Simulation summary

[HSE06 hybrid DFT] Zr3Li (No. 139), W_{Li} defect, 1 in every 8 substituted: density of states within about 0.4 eV of the Fermi level = 0.856 states/eV per atom
[SevenNet-0 (machine-learned potential)] NbV4W5 (P4/mmm): energy of formation = -0.2 eV per atom
[DFT (PBEsol)] YTaN2O (Pmc21), (110) surface, 9.0 Å film: surface energy = 2.0 J/m²
[HSE06 hybrid DFT] Ag4NaCl5 (100) surface (No. 139), film 3.9 angstroms in thickness: electron affinity = 3.5 eV
[DFT-LDA] ordered Ta0.6Nb0.4C (010) surface (No. 71), film 8.9 angstroms in thickness: density of states within about 0.2 eV of the Fermi level = 0.322 states/eV per atom
[r2SCAN meta-GGA] WNb (111) surface (No. 227), film 11.1 angstroms in thickness: work function = 3.5 eV
[DFT-LDA] AuAg (P-6m2): density of states within about 0.2 eV of the Fermi level = 0.294 states/eV per atom, mean Fermi velocity = 12.71 10⁵ m/s
[LDA+U] MnTi2F9 (No. 164): largest spin moment on one atom = 4.651 μB
[HSEsol] zinc diarsenide (001) surface (No. 96), film 4.8 angstroms in thickness: calculated smallest direct gap = 2.287 eV [expt.: bulk ZnAs2 (monoclinic, P21/c): band gap 1.05 eV (exciton optical spectroscopy)]
[r²SCAN+SOC] SmTl3 (Pm-3m), (111) surface, 5.5 Å film (remark: doubtful: it includes the strain energy of another functional's geometry): surface energy = 0.6 J/m²
[DFT (PBEsol)] In3Au2 (No. 164), Ag_{Au} defect, 16.7% Ag-doped: density of states within about 0.4 eV of the Fermi level = 0.344 states/eV per atom
[r2SCAN meta-GGA] AlW4Se8 (001) surface (No. 216), film 10.1 angstroms in thickness: surface energy = 0.4 J/m²
[r2SCAN meta-GGA] RbCsBr2F2 (100) surface (No. 107), film 4.2 angstroms in thickness: ionization potential = 5.2 eV
[r2SCAN meta-GGA] Zn6NbZr (No. 123): lattice constant a = 3.970 Å, lattice constant c = 7.930 Å
[DFT (PBEsol)] Al3GaAs2Sb2 (No. 6) (remark: doubtful): mean electronic relative permittivity = 12.39, long-wavelength refractive index (mean over directions) = 3.520
[DFT (PBEsol)] NiSn2F6 (10-10) surface (No. 147), film 20.3 angstroms in thickness: net moment = 0.2 μB per atom